Computed values

Crystal	Space group	Case	observed	Method	Formation energy per atom [eV per atom]
Sr7HgTi12O32	Cm, monoclinic	-	-	DFT-HSE06	-3.11
CaSiSbP	I2_12_12_1, orthorhombic	-	-	DFT-r2SCAN	-0.54
Li2HgSnTe4	I-42m, tetragonal	-	-	HSE06+D3	-0.55
HgZn2S3	Fdd2, orthorhombic	-	-	r²SCAN+rVV10	-0.71
Hf2CdC	P6_3/mmc, hexagonal	-	-	DFT-r2SCAN	-0.63
Ta2SiC	P6_3/mmc, hexagonal	-	-	DFT-r2SCAN	-0.57
SrSi2	P-3m1, trigonal	-	SrSi2 (I41/amd): formation enthalpy = -120.9 kJ/mol, or -0.4177 eV/atom (298 K, Knudsen effusion mass spectrometry and weight loss)	r²SCAN+rVV10	-0.44
KAu6In4	P-6m2, hexagonal	-	-	r²SCAN+rVV10	-0.22
Ni4TiGeO8	F-43m, cubic	-	-	r²SCAN+U+rVV10	-1.85
Y10Tl3Sb3	P-62m	-	-	r²SCAN+rVV10	-0.83
Ni5O6	C2/m, monoclinic	-	-	r²SCAN+U+rVV10	-1.07
Ba3Sn2	P4/mbm, tetragonal	-	-	DFT-r2SCAN	-0.71
Ca3Ag5	P-62m, hexagonal	-	-	DFT-r2SCAN	-0.26
La8YCu7O24	Pm-3m	-	-	r²SCAN+U	-2.38
Y15Ag16SbSe32	P1, triclinic	-	-	DFT-PBEsol	-1.15
BiTi8O7	Cmmm	-	-	DFT-r2SCAN	-2.46
NaPb2IO6	P21/c	-	-	r²SCAN+rVV10	-1.16
Li2ZnSiS4	Pna2_1, orthorhombic	-	-	DFT-r2SCAN	-1.18
Y10S19	P42/n	-	-	r²SCAN+rVV10	-2.11
LuFe6Sn6	P6/mmm	-	-	DFT-r2SCAN	-0.06
KLi3Al4Se6	C2/m, monoclinic	-	-	r²SCAN+rVV10	-1.12
SrIrAl4Si2	P4/mmm, tetragonal	-	-	DFT-r2SCAN	-0.61
Ag32O15	P-43m, cubic	no spin	-	DFT-r2SCAN	-0.14
Sr7Cu8MnO16	I-4m2, tetragonal	-	-	r²SCAN+U	-1.87
Cd15BeO16	Im-3m, cubic	no spin	-	DFT-HSE06	-1.04
CuHf23N12	Pmm2, orthorhombic	no spin	-	DFT-r2SCAN	-1.25
ErPdSn	P-62m, hexagonal	no spin	-	DFT-r2SCAN	-0.99
Bi2SbSe	R-3m, rhombohedral	-	-	r²SCAN+rVV10	-0.09
K5AuP2	P63/mmc	-	-	r²SCAN+rVV10	-0.49
Ag3SiTe4	I-42m	-	-	DFT-r2SCAN	-0.09
Zr26FeP27	Fm-3m	-	-	DFT-r2SCAN	-1.45
Mg2HgSe3	Cc, monoclinic	-	-	r²SCAN+rVV10	-1.04